When In3GaAs4 (P-4m2) (-0.75% biaxial strain in the (110) plane) is calculated with LC-ωPBE, the volume is 25.3 Å³/atom. We ran optPBE-vdW on Zr3GaN (Cmcm) and found that its computed band gap is 0.00 eV. We ran HSE12s on ordered W₀.₅Mo₁.₅Nb (Amm2, No. 38) and found that its computed band gap is 0.00 eV. We ran optB88-vdW on MnFeB2 (Amm2) and found that its net moment is 0.88 μB/atom. When MnFeB2 (alloy, Pnma) is measured, the saturation moment per atom is 0.6816 μB (magnetometry). We ran DFT-PBEsol on AlVO₄ (F-43m, No. 216) (under an applied pressure of 4.5 GPa) and found that its lowest optical phonon at the zone centre (negative if imaginary) is -117.5 cm⁻¹. We ran PET-OMat-S (machine-learned potential) on NbZr₄TiN₆ (P4mm, No. 99) and found that its elastic constant C44 is 91.99 GPa, its Poisson's ratio (Hill average) is 0.283, its longitudinal speed of sound in a polycrystal is 7.625 km/s, its transverse speed of sound in a polycrystal is 4.196 km/s and its elastic Debye temperature is 615.1 K. When LiGaSeS (I2₁2₁2₁, No. 24) ((001)-plane biaxial strain: +0.75%) is calculated with GW (G0W0 from HSE06), the computed band gap is 4.45 eV. We ran DFT (LDA) on ordered Hf₀.₅Zr₀.₅Au₄ (P4/m, No. 83) (remark: doubtful) and found that its density of states within about 0.2 eV of the Fermi level is 0.353 states/eV per atom. We ran DFT-PBEsol on K2MgI4 (I4/mmm) and found that its shear modulus (Hill average) is 5.82 GPa, its Young's modulus (Hill average) is 15.41 GPa, its elastic constant C11 is 27.90 GPa, its elastic constant C12 is 5.82 GPa and its elastic constant C13 is 9.24 GPa. When MgHfN₂ (I4₁/amd, No. 141) (uniaxial strain ε = +2.4% along [100]) is calculated with PBEsol on HSE06 bands + SOC, the electron mobility at 300 K (mean over directions) is 361.5 cm²/(V s), the electron mobility at 300 K (along the stress) is 429.5 cm²/(V s) and the electron mobility at 300 K (across the stress, on average) is 327.5 cm²/(V s). When ordered Mg₂Sn₀.₅Si₀.₅O₄ (P3m1, No. 156) is calculated with DFT-PBEsol, the elastic constant C13 is 61.22 GPa, the elastic constant C33 is 300.8 GPa, the elastic constant C44 is 38.18 GPa, the Poisson's ratio (Hill average) is 0.338, the longitudinal speed of sound in a polycrystal is 6.373 km/s and the transverse speed of sound in a polycrystal is 3.153 km/s. We ran PET-OMat-S (machine-learned potential) on ordered Ga₀.₂In₀.₈As (Imm2, No. 44) and found that its bulk modulus is 50 GPa. When ScCd3AlO6 (R3m) is calculated with DFT-HSE06, the computed smallest direct gap is 2.182 eV and the hole mass (harmonic mean over directions) is 3.343 m_e. When TaZr₂CN₂ (Imm2, No. 44) is calculated with DFT-r2SCAN, the volume is 11.8 Å³/atom. We ran vdW-DF3-opt2 on CsBaHgSb (F-43m, No. 216) and found that its volume is 38.7 Å³/atom. We ran DFT-PBEsol on Ca₃Zn₃BiP₂H₃ (R3, No. 146) and found that its lowest optical phonon at the zone centre (negative if imaginary) is 73.46 cm⁻¹, its mean electronic relative permittivity is 11.50, its long-wavelength refractive index (mean over directions) is 3.392 and its birefringence (extraordinary less ordinary index) is -0.284. We ran DFT-r2SCAN on ordered Cs₀.₅Rb₀.₅CaAs₀.₅Sb₀.₅ (P4mm, No. 99) and found that its volume is 39.3 Å³/atom. When GaAlNAs (P3m1, No. 156) (under an applied pressure of 9 GPa) is calculated with r²SCAN+D3(BJ)-ATM, the computed band gap is 0.00 eV. We ran GW (G0W0 from r²SCAN) on MgZnSe2 (Pmma) and found that its computed smallest direct gap is 3.041 eV. When ordered BiSbS₁.₅Te₁.₅ (R-3m, No. 166) (shear strain of +4.5% between the [1-100] and [0001] directions) is calculated with r²SCAN+D3(BJ) (remark: without LO-TO splitting), the top optical phonon is 246 cm-1. We ran WC on CdSnO₃ (Cmcm, No. 63) and found that its mean electron mass is 0.14 m_e. When PtCu (Pm-3m, No. 221) is calculated with WC, the energy of formation is -0.08 eV/atom. When SrB₂S₄ (Cccm, No. 66) is calculated with DFT-r2SCAN (remark: doubtful), the hole mass (harmonic mean over directions) is 0.698 m_e. We ran DFT-HSE06 on RbLaSeTe (R3m, No. 160) (using the CsLaSeTe cell parameters) and found that its computed smallest direct gap is 2.991 eV. When Mn₂Bi (P4/nmm, No. 129) is calculated with PET-OMat-S (machine-learned potential) (remark: not the ground state), the energy of formation is 0.32 eV/atom. When Ca₂GeI₆ (R-3m, No. 166) is calculated with rVV10, the energy of formation is -1.57 eV/atom. When Ca₆SnO₈ (Fm-3m, No. 225) (using the Cd₆SnO₈ cell parameters) is calculated with HSE06+BSE, the refractive index at 589 nm with excitons is 1.871. When Zr₂WRh (P4/mmm, No. 123) is calculated with DFT-HSE06, the density of states within about 0.2 eV of the Fermi level is 0.505 states/eV per atom, the mean Fermi velocity is 4.723 10⁵ m/s, the shear modulus (Hill average) is 54.70 GPa, the Young's modulus (Hill average) is 149.0 GPa, the elastic constant C11 is 234.3 GPa and the elastic constant C12 is 191.9 GPa. When LN-type ZnSnO₃ (+3% (11-20) biaxial strain, out-of-plane dimension fixed) is calculated with DFT-PBEsol, the lowest optical phonon at the zone centre (negative if imaginary) is 84.84 cm⁻¹. We ran SCAN+rVV10 on rock-salt MgSe (Fm-3m) (-0.75% uniaxial strain along [111]) and found that its energy relative to the unstrained cell is 0.451 meV/atom and its uniaxial stress, positive in tension is -0.898 GPa. We ran DFT-r2SCAN on ordered Cd₀.₈Hg₀.₂Se₀.₂Te₀.₈ (R3m, No. 160) and found that its volume is 34.0 Å³/atom. We ran r²SCAN+rVV10 on MnCr7 (I4/mmm) (remark: doubtful) and found that its energy of formation is 0.01 eV/atom.